Formula & Symmetry & System & Theory & V/N [Å^3/atom] & experimental value \\
\hline
Ag3PO4 & P-3m1 & -0.5% uniaxial strain along [11-20] & PBEsol & 14 & unstrained Ag3PO4 (P-43n): volume = 13.68 Å³/atom (diffraction) \\